First-principles data

| Crystal | Space group | System | Functional | Result | measured |
|---|---|---|---|---|---|
| Al2BiSb | P-4m2 | temperature: 300, mass of: Al, mass: 45.4 | Boltzmann equation in r2SCAN+rVV10, with Al's mass set to 45.4 | coherence fraction κ_C/(κ_P + κ_C) at 300 K from r2SCAN BTE calculations with one element's mass modified 0.00 %; four-phonon contribution to the total scattering rate of heat-carrying phonons at 300 K with one element's mass modified (BTE, r2SCAN) 21.0 %; phonon mean free path at 50% cumulative lattice thermal conductivity at 300 K (BTE, r2SCAN, one element's mass changed) 345.1 nm; lattice thermal conductivity along the a axis at 300 K from the Boltzmann transport equation in r2SCAN with the atomic mass of one element changed 26.01 W m⁻¹ K⁻¹; b-direction κ_ph at 300 K from the Peierls–Boltzmann equation at the r²SCAN level, with one element assigned a different atomic mass 26.01 W m⁻¹ K⁻¹; r²SCAN Boltzmann transport lattice thermal conductivity κ_lat along c at 300 K with an artificial mass for one element 20.46 W m⁻¹ K⁻¹ | - |
| Tl2MoF5 | C2/c | - | r2SCAN+U | largest site-resolved magnetic moment 1.73 μB; spontaneous magnetization 0.00 T; energy change from FM to the most stable non-FM ordering -4 meV per magnetic atom | - |
| Ti4TaOs | P3m1 | - | r²SCAN | formation enthalpy -0.23 eV atom⁻¹ | - |
| monoclinic Sr2ScSbO6 | - | - | r2SCAN+rVV10 | calculated density 5.63 g/cm3; energy relative to the most stable decomposition products -101 meV per atom; cohesive energy 5.84 eV atom⁻¹ | Sr2ScSbO6 (tetragonal): density 5.49 g/cm³ |
| rutile TiO2 | P42/mnm | - | r2SCAN, of the electrons alone, at long wavelengths | refractive index anisotropy (Δn) 0.231; refraction index 2.644 | size of the birefringence 0.287 (rutile, visible), refractive index 2.584 (rutile, at 618 nm) |
| NaTl5Pb5 | Cm | - | the Boltzmann equation for a metal (r2SCAN, scaled by Ziman's formula, with PBEsol's spin-orbit correction) | phonon-limited resistivity at 77 K from the Ziman formula (r2SCAN, including any spin-orbit correction) 29.17 micro-ohm cm | - |
| rock salt lead polonide(110) slab | - | - | r2SCAN+rVV10 | γ_surf 0.41 J/m² | - |
| BaIn2As2 | P2/m | - | AMSET without the carriers' screening of phonons (r2SCAN's bands fitted to HSE06's, with spin-orbit coupling) | electron mobility at 600 K (AMSET) 222 cm²/(V s); maximum n-type power factor at 600 K (AMSET) 5.8 μW/(cm K²); n-type Seebeck coefficient S (10¹⁹ cm⁻³, 600 K, AMSET) -151 μV K⁻¹; maximum n-type thermoelectric figure of merit at 600 K for an assumed κ_L 0.28; μ_e (AMSET, 600 K, second-best axis) 279 cm²/(V s); electron POP scattering rate at 600 K (undoped crystal) 53.4 per ps | - |
| KPd2As2 | I4/mmm | - | Meep, on r2SCAN+rVV10 | dense-line contrast of the mask 96.5 %; reticle-induced offset in best focus between two pitches 6.3 nm | - |
| Rb3Se2S | P-62m | - | r²SCAN | formation enthalpy -1.10 eV atom⁻¹ | - |
| NbWNi6 | P4/mmm | - | G0W0@r2SCAN | G0W0 quasiparticle lifetime of electrons 2 eV above the Fermi level 5.8 fs; G0W0 electron inelastic mean free path at 2 eV 1.6 nm; G0W0 electron inelastic mean free path at 5 eV 1.1 nm; G0W0 hole lifetime at 2 eV 5.6 fs; G0W0 hole inelastic mean free path at 2 eV 1.0 nm | - |
| Ba6Y2Fe4O15 | P2/c | - | r2SCAN+U | calculated density 5.47 g/cm3; energy relative to the most stable decomposition products -10 meV per atom | - |
| barite (barium sulfate) | - | - | r2SCAN+rVV10 | total magnetic moment per atom 0.00 μB per atom | - |
| YAuPb | F-43m | - | Meep, on r2SCAN | dense-line contrast of the mask 94.2 %; reticle-induced offset in best focus between two pitches 13.4 nm | - |
| Ga2TiO5 | Cmcm | - | HSE06 | theoretical E_g 4.68 eV | - |
| orthorhombic lithium manganese(III) oxide | - | - | harmonic phonons (r2SCAN+U, with PBEsol+U's Born charges) | lowest optical phonon frequency at Γ from r2SCAN+U (negative if imaginary) 94 cm^-1; max. phonon frequency at q = 0 (r2SCAN+U, without NAC) 658 cm^-1; minimum phonon frequency over cell-doubling q-points calculated with r2SCAN+U (negative values indicate imaginary modes) 84 cm^-1; r2SCAN+U most negative phonon frequency (0 if no imaginary modes) 0 cm^-1; maximum phonon frequency (r2SCAN+U) 729 cm^-1; average phonon frequency (r2SCAN+U) 363 cm^-1 | highest zone-centre phonon 657 cm⁻¹ (powder, Raman) |